Computed values

According to HSE06, Rb5Ti4O6F9 (space group C2/m) has a calculated lowest direct bandgap of 4.28 eV, a calculated E<sub>g</sub> (with SOC) of 4.28 eV, a crystallographic density D<sub>x</sub> of 4.15 g cm⁻³ and a signed distance to the hull of all other phases (positive above) of 34 meV atom⁻¹. According to r2SCAN+D4, AlGeS (space group R-3m) has a K<sub>0</sub> of 40 GPa. According to r2SCAN+rVV10, PdSnTe<sub>3</sub> (space group R-3m) has a net spin moment of 0.00 μB/atom. At the r2SCAN level, the (011) surface of Ta10Ni2Rh3 (space group Pnnm) (no spin) shows a surface energy of 2.80 J m⁻². At the DD-r2SCANH level, B<sub>9</sub>CaLi (space group P4/mmm) shows an energy by which the lowest direct gap exceeds the band gap with the DD-r2SCANH functional of 0.05 eV. At the RPBE level, the As<sub>7</sub>Nd<sub>2</sub>Ni<sub>12</sub> (10-10) surface (space group P-6) shows an E<sub>ad</sub> of O using RPBE of -1.09 eV, an E<sub>ad</sub> of C using RPBE of 2.83 eV and a carbon adsorption energy minus oxygen adsorption energy calculated with the RPBE functional of 3.91 eV. At the r2SCAN level, Sc8InSe6S6 (space group C2/m) shows a shear modulus G of 36 GPa and a Young's modulus (Y) of 87 GPa. According to r2SCAN, Na<sub>2</sub>NbO<sub>6</sub>Sb (space group P2<sub>1</sub>/c) has a mean atomic volume of 11.6 Å³/atom. According to r2SCAN+rVV10, the (110) surface of Mg3HgTe4 (space group P-43m) has a surface energy of 0.41 J m⁻². According to r2SCAN+rVV10, CMgNRe (space group P6<sub>3</sub>mc) has a shear modulus G of 193 GPa and a Young's modulus (Y) of 466 GPa. At the r2SCAN level, lacunar spinel GaMo<sub>4</sub>S<sub>8</sub> (space group F-43m) (remark: the magnetic order is undecided) shows a maximum local moment m<sub>max</sub> of 0.18 μB, a magnetic polarization J of 0.05 T and an energetic preference for ferromagnetism over the lowest-lying alternative ordering of 1 meV per magnetic atom. At the r2SCAN level, MoN<sub>5</sub>V<sub>3</sub> (space group P6<sub>3</sub>mc) shows a K<sub>0</sub> of 347 GPa. At the HSE06 level, K<sub>2</sub>PtTe<sub>2</sub> (space group Immm) shows a calculated VBM–CBM gap of 1.50 eV. According to r2SCAN, As<sub>3</sub>Ga<sub>3</sub>HgSe<sub>2</sub>Zn (space group Cm) has a calculated lowest direct bandgap of 0.68 eV. At the r2SCAN+rVV10 level, the AcCsO<sub>2</sub> (101) surface (space group P4/nmm) shows a surface energy of 0.48 J m⁻². According to r2SCAN+rVV10, the InTe<sub>4</sub>Th<sub>5</sub> (115) surface (space group Pmma) has a surface energy of 1.05 J m⁻². According to DD-RSH-CAM, B<sub>6</sub>N<sub>4</sub>O<sub>3</sub> (space group P6<sub>3</sub>/m) has a calculated VBM–CBM gap of 8.03 eV. At the r2SCAN+rVV10 level, the Te<sub>3</sub>Tl<sub>5</sub> (101) surface (space group I4/mcm) shows a surface energy of 0.36 J m⁻². According to r2SCAN+rVV10, H<sub>6</sub>Li<sub>4</sub>Ru (space group P4/mnc) has an E<sub>f</sub> of -0.48 eV/atom. According to r2SCAN+U with 2.7 eV on Mn, ilmenite-type MnGeO3 (space group R-3) (u: Mn 2.7) has a η<sub>OER</sub> of 0.78 V, a free energy change from *OH to *O of 2.01 eV and a ΔG(*OH) of 1.07 eV. According to the RPA on the volume (on r2SCAN's orbitals), Cu2O (space group Pn-3m) has a V<sub>RPA</sub> of 13.25 Å³/atom. In the lab, it shows a volume of 12.96 Å³/atom (diffraction). At the HSEsol level, BeMg<sub>31</sub>SSe<sub>31</sub> (space group Cm) shows an E<sub>f</sub> of -1.39 eV/atom. According to r2SCAN, Ga<sub>2</sub>Li<sub>2</sub>O<sub>16</sub>TeW<sub>3</sub> (space group P2) has a K<sub>0</sub> of 143 GPa. At the r2SCAN level, LiN<sub>3</sub>Zr<sub>2</sub> (space group C2/m) shows a net spin moment of 0.00 μB/atom. At the r2SCAN level, As<sub>4</sub>CoNi<sub>3</sub> (space group Pmma) shows a net spin moment of 0.00 μB/atom. According to r2SCAN+rVV10, Ca<sub>3</sub>MgSnTe<sub>5</sub> (space group P3m1) has a shear modulus G of 25 GPa and a Young's modulus (Y) of 64 GPa. According to r2SCAN, Al<sub>2</sub>Ge<sub>2</sub>O<sub>7</sub> (space group C2/c) has a crystallographic density D<sub>x</sub> of 4.10 g cm⁻³ and a cohesive energy of the solid of 5.64 eV/atom. According to r2SCAN, Si2ON2 (space group Imm2) has a net spin moment of 0.00 μB/atom. At the r2SCAN level, the O<sub>7</sub>P<sub>2</sub>V (010) surface (space group Fdd2) shows a surface energy of 0.76 J m⁻². According to r2SCAN, Au<sub>2</sub>N<sub>3</sub>Ti<sub>4</sub> (space group P-3m1) has a mean atomic volume of 12.1 Å³/atom. According to r2SCAN, Ta5As4 (space group I4/m) has a K<sub>0</sub> of 137 GPa. At the r2SCAN level, BaO<sub>9</sub>Si<sub>4</sub> (space group P321) shows a position of the hole polaron level relative to the valence band edge of 2.32 eV and a self-trapping energy of the hole polaron of 0.83 eV.